Calculated properties

Within PET-OMAD-S (machine-learned potential), Mg2NaAlTe4 in I-42m is found to have a mean atomic volume of 34 Å^3/atom.
ordered GeS0.2Se0.6Te0.2 in R3m (at 6 gigapascals) was studied in MACE-MPA-0 (machine-learned potential) (remark: doubtful: this method may have relaxed the cell to another structure than the given one), where its mean atomic volume equals 21 Å^3/atom.
CMn3Zn in Pm-3m (under biaxial strain of -1.2% in the (110) plane) was studied in MS-B86bl, where its mean atomic volume equals 12 Å^3/atom.
Within PBEsol, ordered InCl0.4Br0.6 in C2/m is found to have a mean atomic volume of 33 Å^3/atom.
Within PET-OMAD-S+D3(BJ) (machine-learned potential), copper(I) cyanide in P6mm (remark: doubtful: it relaxed to a cell whose proportions differ from the given one's by over 8%) is found to have a mean atomic volume of 13 Å^3/atom.
Within r2SCAN, VWCN in P3m1 is found to have a mean atomic volume of 10 Å^3/atom.
Within r²SCAN+rVV10, Nb2Ru in I4/mcm is found to have a mean atomic volume of 17 Å^3/atom.
Within SCAN, hcp Ag in P63/mmc is found to have a mean atomic volume of 17 Å^3/atom. Measurements on it find a volume of 17.81 Å³/atom (diffraction).